Calculated properties

Crystal, Space group, System, Theory, Remark, Result, measured
diamond (carbon), -, pressure: 3 GPa, r2SCAN meta-GGA, -, calculated band gap 4.34 eV, "C (diamond, Fd-3m) at ambient pressure: band gap 5.47 eV (300 K)"
trigonal ordered Hg0.5Mg0.5S, "P3m1, no. 156", -, DFT (PBEsol), -, hole mass (harmonic mean over directions) 0.289 m_e; shear modulus (Hill average) 15.93 GPa; Young's modulus (Hill average) 43.80 GPa; elastic constant C11 82.27 GPa; elastic constant C12 51.48 GPa, -
tetragonal RbN3 (rubidium azide), "P4/mmm, no. 123", pressure: 8 GPa, DFT (PBEsol), without LO-TO splitting, highest zone-center phonon 2238 cm⁻¹, RbN3 (I4/mcm) at ambient pressure: highest zone-centre phonon 2008 cm⁻¹ (infrared)
tetragonal ordered BeTe0.5S0.5, "P-4m2, no. 115", -, PET-OMAD-S (machine-learned potential), -, shear modulus (Hill average) 49.36 GPa; Young's modulus (Hill average) 120.5 GPa; highest zone-centre vibration of the computed cell 603.3 cm⁻¹; energy of mixing from BeTe and BeS in the F-43m structure 101.3 meV/atom; Poisson's ratio (Hill average) 0.221; longitudinal speed of sound in a polycrystal 5.789 km/s, -